Calculated properties

crystal	symmetry	system	experiment	functional	remark	result
(110)-oriented cubic MgPtIn surface	No. 216	13.4 Å thick	-	r2SCAN meta-GGA	-	surface energy 1.01 J/m2
Ca2Zn3Ge	Pmc21	(110) surface, 7.6 Å film	-	r2SCAN+SOC	-	work function 4.24 eV
monoclinic Na₃B₂₀	No. 10	-	-	DFT (PBEsol)	-	density of states within about 0.4 eV of the Fermi level 0.094 states/eV per atom
monoclinic ordered Pb₂Sn₀.₅Ge₀.₅Br₆	No. 12	-	-	r2SCAN-L	-	calculated band gap 2.08 eV
SrCaMnBiO6	Cm	-	-	MACE-MPA-0 (machine-learned potential)	-	volume 13.3 Å³/atom
rhombohedral Na₂LaO₆I	No. 148	-	-	HSE06 hybrid DFT	-	calculated widest gap near the Fermi level 4.728 eV; calculated gap between filled and empty levels 4.728 eV
orthorhombic Sr₂ZnSb₂	No. 72	-	-	DFT (PBEsol)	-	volume 30.9 Å³/atom
monoclinic ordered Mg₀.₁₂₅Cd₀.₂₅Zn₀.₆₂₅O	No. 6	-	-	AM05	-	mean electron effective mass 0.14 m_e
LiLuTe2	P-3m1	(11-20) surface, 6.3 Å film	-	HSEsol	-	calculated band gap 2.09 eV
La2ScTiO6	P21/c	(010) surface, 5.7 Å film	-	r2SCAN+D3(BJ)-ATM	doubtful: the result may have an error that comes from the set-up or the analysis	largest spin moment on one atom 0.508 μB
monoclinic YInGeS₄	No. 4	Sc replacing Y, sublattice concentration 1/4	-	PET-OMat-S (machine-learned potential)	-	substitution energy 0.88 eV
cubic Ba₂OsInO₆	No. 225	-	-	GAM	not the ground state	largest spin moment on one atom 1.993 μB
orthorhombic Si₆CGe₅	No. 21	neutral O interstitial defect, relative to the pure elements, supercell of 24 atoms	-	mBEEF	doubtful: it includes the strain energy of another functional's geometry	formation energy -2.28 eV
(100)-oriented tetragonal CoAgAl surface	No. 107	8.7 Å thick	-	EV93	-	net magnetic moment 0.27 μB/atom
(001)-oriented monoclinic LaScO₃ surface	No. 11	19.2 Å thick	-	DFT (PBEsol)	-	ionization energy 5.33 eV
tetragonal TiPd₂	No. 139	Cd replacing Pd, sublattice concentration 1/18	-	r2SCAN meta-GGA	-	density of states within about 0.4 eV of the Fermi level 0.552 states/eV per atom
tetragonal HfCoSi	No. 139	-	-	MACE-MPA-0 (machine-learned potential)	-	formation energy -0.77 eV/atom
TiO₂-II	-	Zr replacing Ti, sublattice concentration 1/16	TiO2 (Pbcn): optical gap = 3.18 eV (nanostructure, roughly, taken as an indirect gap, at an unstated temperature, by EELS and diffuse reflectance, on a nanocrystalline powder)	DFT (PBEsol)	-	calculated widest gap near the Fermi level 2.728 eV; calculated gap between filled and empty levels 2.728 eV
Y5InAl4	P4/mmm	(110) surface, 5.1 Å film	-	r2SCAN meta-GGA	-	mean distance to the nearest neighbour 3.125 Å; distance between the film's outermost nuclei 3.369 Å; shortest distance between two atoms 3.107 Å
monoclinic ordered Hf₀.₅Ti₀.₅SSe	No. 6	nanosheet, number of layers: 1	-	r2SCAN+D3(BJ)	-	ionization energy 5.87 eV
(100)-oriented tetragonal SrRhSn surface	No. 129	9.0 Å thick	-	r2SCAN meta-GGA	-	mean distance to the nearest neighbour 2.749 Å; distance between the film's outermost nuclei 7.396 Å; shortest distance between two atoms 2.580 Å
(110)-oriented tetragonal Sc₃Zn₂Ga surface	No. 123	7.0 Å thick	-	DFT (PBEsol)	-	density of states within about 0.2 eV of the Fermi level 0.964 states/eV per atom
monoclinic Ni₂ZnSn₂Pb₂	No. 8	-	-	HSE06 hybrid DFT	-	volume 20.7 Å³/atom
GaAlIn4P3Sb3	Pmm2	-	-	r2SCAN meta-GGA	-	mean distance from In to its 4 nearest neighbours 2.692 Å
V3Cu	Cmmm	(010) surface, 9.7 Å film	-	vdW-DF-C09	-	work function 4.21 eV
orthorhombic W₇Mo₅	No. 65	neutral W vacancy (site 3 of 3), 24-site supercell, μ_W at the W-rich limit	-	r2SCAN+SOC	-	formation energy 3.44 eV
monoclinic Ta₃ReS₆Se₂	No. 8	-	-	rVV10	-	density of states within about 0.4 eV of the Fermi level 0.374 states/eV per atom
monoclinic LiSc₂RuO₆	No. 14	-	-	r2SCAN+D3(BJ)	not the ground state	largest spin moment on one atom 1.743 μB
rhombohedral Ba₂PtCuZn₆	No. 166	Cd replacing Zn, sublattice concentration 1/18	-	SevenNet-0 (machine-learned potential)	-	substitution energy 0.09 eV
monoclinic Ga₂Al₄P₃As₃	No. 8	Sb replacing P (site 3 of 3), sublattice concentration 1/6	-	HSE06 hybrid DFT	-	calculated widest gap near the Fermi level 1.839 eV; calculated gap between filled and empty levels 1.839 eV
(112̄0)-oriented trigonal ordered AlP₀.₅As₀.₂₅Sb₀.₂₅ surface	No. 156	6.0 Å thick	-	PBEsol+D3(BJ)	-	calculated smallest direct gap 0.742 eV
trigonal ZrNbAlC	No. 164	Ge replacing Al, sublattice concentration 1/8	-	rev-vdW-DF2	-	density of states within about 0.4 eV of the Fermi level 0.379 states/eV per atom